Compound & Space group & Case & Theory & Remark & Highest-frequency Γ mode without LO–TO splitting [cm⁻¹] & experimental value \\
\hline
MoPt2Au2 & P-3m1 & - & DFT-r2SCAN & without LO-TO splitting & 233 & - \\
CrN & P63mc & - & MACE-MPA-0 (machine-learned potential) & without LO-TO splitting & 530 & CrN (Fm-3m): highest zone-centre phonon = 403 cm⁻¹ (film, 300 K, far-infrared ellipsometry) \\
LaPdSb & F$\bar{4}$3m & in the ErPdSb lattice & DFT-HSE06 & without LO-TO splitting & 182 & - \\
LaNbAl$_{4}$ & F$\bar{4}$3m & - & MACE-MPA-0 (machine-learned potential) & without LO-TO splitting & 409 & - \\
ZrAuCd$_{2}$ & P4/mmm & in the ZrAuIn$_{2}$ lattice & DFT-r2SCAN & without LO-TO splitting & 189 & - \\
NaGaSTe & P$\bar{3}$m1 & - & r2SCAN+D3(BJ) & without LO-TO splitting & 328 & - \\
YAgSe2 & P3m1 & - & DFT-r2SCAN & without LO-TO splitting & 210 & - \\
TiV$_{2}$SiC$_{4}$ & P3m1 & in the TiMo$_{2}$SiC$_{4}$ lattice & DFT-r2SCAN & without LO-TO splitting & 669 & - \\
NaCdPS$_{4}$ & I$\bar{4}$ & - & DFT-PBEsol & without LO-TO splitting & 541 & - \\
potassium hexafluorozirconate (K$_{2}$ZrF$_{6}$) & P$\bar{3}$1m & - & r2SCAN+D3(BJ)-ATM & without LO-TO splitting & 577 & - \\
BaSrBi$_{2}$S$_{5}$ & Cm & +2.4% [100]/[010] shear strain & DFT-PBEsol & without LO-TO splitting & 271 & - \\
Pb$_{3}$Ge$_{2}$HgTe$_{6}$ & C2/m & - & DFT-r2SCAN & without LO-TO splitting & 122 & - \\